We ran MACE-MPA-0 (machine-learned potential) on CrFeCoRu (Pmm2) (4/4 SL) and found that its cell volume per atom is 11.8 A^3/atom.

We ran HSE06 on Hf2CoSb (P21/m) and found that its cell volume per atom is 19.2 A^3/atom.

When Zr2Ta2FeCo (P422) (2/2 SL) is calculated with PBEsol, the cell volume per atom is 16.3 A^3/atom.

We ran PBEsol on Nb4Te4SeS (Cm) (1/1 SL) and found that its cell volume per atom is 21.7 A^3/atom.

When RbKH2S2O6 (P-1) (2/2 SL) is calculated with HSE06, the cell volume per atom is 15.0 A^3/atom.

We ran r²SCAN on CsRbAgCuTe2 (P-6m2) (2/2 SL) and found that its cell volume per atom is 34.5 A^3/atom.

When In4AlBP2Bi4 (C222) (2 + 2 superlattice) is calculated with PET-OMAD-S (machine-learned potential), the cell volume per atom is 29.2 A^3/atom.

Experimentally, NaTiS2 (R-3m) has a volume of 17.87 Å³/atom (diffraction). We ran r2SCAN+rVV10 on sodium titanium disulfide (P-3m1) and found that its cell volume per atom is 17.9 A^3/atom.